Calculations on orthorhombic GaVS4 in Cmmm, #65 (at 10 gigapascals) with SevenNet-l3i5 (machine-learned potential) yield a volume of 17.0 Å³/atom. Calculations on tetragonal MoIrO6 in P4/mmm, #123 (at 5 gigapascals) with PET-OMat-S (machine-learned potential) yield a volume of 13.4 Å³/atom. With DFT (PBEsol), we obtain for B1 MgS ((001) in-plane biaxial strain of -2%) a volume of 16.9 Å³/atom. When unstrained MgS (Fm-3m) is measured, the volume is 17.61 Å³/atom (diffraction). With DFT-LDA, we obtain for half-Heusler TiNiSi ((110) in-plane biaxial strain of -3.6%) a volume of 13.0 Å³/atom. Measurements on unstrained TiNiSi (Pnma) find a volume of 13.19 Å³/atom (diffraction).